Formula & Space group & System & Method & Remark & Result & experiment \\
\hline
monoclinic Sc₆S₂Se₂Te₅ & C2/m, No. 12 & - & HSE06+D3 & - & theoretical band gap 1.24 eV & - \\
tetragonal Cs₂LiLuI₆ & P4/mmm, No. 123 & P4/mmm atomic arrangement with 67% mixed pairs & DD-r²SCANH & - & theoretical band gap 4.80 eV & - \\
orthorhombic TaSe₅ & Cmcm, No. 63 & at 3 GPa & HISS & - & theoretical band gap 0.00 eV & - \\
B2 TiPt & Pm-3m, No. 221 & - & PBEsol+DMFT & - & largest lasting moment of a d shell in the paramagnet 0.256 μB; largest instantaneous moment of a d shell 1.609 μB; mass enhancement of the quasiparticles 1.200 & - \\
cubic BaPtGe & P2₁3, No. 198 & (001) biaxial strain, ε = -3% & TPSS & - & theoretical band gap 0.00 eV & - \\
rhombohedral ordered Rb₀.₈Cs₀.₂H & R-3m, No. 166 & - & DFT-HSE06 & - & theoretical smallest direct gap 3.691 eV & - \\
monoclinic La₄GeAsTe₂ & P2/m, No. 10 & - & DFT-PBEsol & - & volume 30.9 Å³/atom & - \\
monoclinic BaIn₄As₂ & C2/m, No. 12 & - & DFT-HSE06 & doubtful: it includes the strain energy of another functional's geometry & formation energy -0.34 eV/atom & - \\
orthorhombic Li₂UO₄ (lithium uranate) & Cmmm, No. 65 & - & DFT-PBEsol & without LO-TO splitting & highest zone-center phonon 715 cm-1 & - \\
cubic TaRuFeIn & F-43m, No. 216 & - & AM05 & - & elastic constant C44 119.1 GPa; Poisson's ratio (Hill average) 0.294; longitudinal speed of sound in a polycrystal 5.469 km/s; transverse speed of sound in a polycrystal 2.952 km/s; elastic Debye temperature 399.9 K & - \\
triclinic C₉H₄Cl₃IO & P-1, No. 2 & at 6 GPa & rVV10 & - & theoretical band gap 2.86 eV & - \\
FePt3 & R-3m & - & EAM (force field) & - & volume 13.9 Å³/atom & FePt3 (Pm-3m): volume 14.42 Å³/atom (diffraction) \\
tetragonal FeAg₈ & I4/mmm, No. 139 & - & SevenNet-0 (machine-learned potential) & - & elastic constant C44 21.37 GPa; Poisson's ratio (Hill average) 0.423; longitudinal speed of sound in a polycrystal 3.456 km/s; transverse speed of sound in a polycrystal 1.263 km/s; elastic Debye temperature 164.0 K & - \\
MgTi3Co4 & R-3m & - & DFT-PBEsol & - & lowest optical phonon at the zone centre (negative if imaginary) 145.8 cm⁻¹ & - \\
trigonal PbMn₂F₆ & P-31m, No. 162 & - & DFT-PBEsol & doubtful & hole mass (harmonic mean over directions) 2.783 m_e & - \\
triclinic C₁₈H₁₂As₄ & P-1, No. 2 & - & HSE06+D3(BJ) & doubtful: the cells may differ in a second way, such as a distortion that only some of them made, so their differences needn't come from the stated change & theoretical smallest direct gap 1.815 eV; hole mass (harmonic mean over directions) 0.855 m_e & - \\